Within BLYP, TiSiO4 (Pmn21) is found to have a computed widest gap near the Fermi level of 1.633 eV and a computed gap between filled and empty levels of 1.633 eV.
As measured, MoSSe (P3m1) has an optical gap of 1.78 eV (film, 1 layer, 0 K, photoluminescence of the neutral exciton). A neutral Se-on-S antisite in MoSSe (P-6m2) (24-atom cell) was studied in hybrid DFT (HSE06) (remark: doubtful: the step to a band edge, which was taken from another method's bands, may not hold here), where its computed widest gap near the Fermi level equals 1.205 eV and its computed gap between filled and empty levels equals 1.205 eV.